First-principles data

Q: What does PET-MAD-S 1.6+D3(BJ) (machine-learned potential) give for Ta2O5 [Cmmm] (-0.5% biaxial strain in the (100) plane)?
A: The energy relative to the unstrained cell is 1.043 meV/atom and the mean in-plane stress, positive in tension is -2.467 GPa.

Task: estimate the LDA result for hcp Cd (+0.75% uniaxial deformation along [11-20]).
Answer: density of states within about 0.2 eV of the Fermi level 0.295 states/eV per atom and mean Fermi velocity 11.81 10⁵ m/s

Task: estimate the GGA-PBE result for Al₂NP [P-4m2, No. 115].
Answer: elastic constant C13 95.31 GPa, elastic constant C33 142.1 GPa, elastic constant C44 76.28 GPa, Poisson's ratio (Hill average) 0.276, Vickers hardness (empirical estimate) 9.665 GPa and longitudinal speed of sound in a polycrystal 8.677 km/s

Q: What does GGA-PBE give for HfTiV₂O₈ [P2, No. 3]?
A: The formation energy is -2.74 eV per atom.

Task: estimate the LDA result for Ta₃NbCo₈ [P3m1, No. 156].
Answer: magnetic moment 0.00 μB per atom

Task: estimate the LDA result for TaWMo2P4 [Pmm2] (remark: doubtful: it includes the strain energy of another functional's geometry).
Answer: formation energy -0.77 eV per atom

Q: What does r²SCAN give for Zr2CS MAX phase [P63/mmc] (+2.4% biaxial strain in the (11-20) plane)?
A: The lattice constant a is 3.478 Å, the lattice constant c is 12.50 Å, the density is 5.856 g/cm³, the mean distance to the nearest neighbour is 2.431 Å, the shortest distance from C to its first shell of neighbours is 2.330 Å and the longest distance from C to its first shell of neighbours is 2.374 Å.
Experiment gives unstrained Zr2CS (P63/mmc) a = 3.412, c = 12.145 Å (powder XRD) and a density of 6.2 g/cm³.

Q: What does GGA-PBEsol give for zinc-blende GaN [F-43m, No. 216]?
A: The static dielectric constant is 10.5.
Experiment gives GaN (F-43m) a static permittivity of 9.4 (zincblende, 300 K).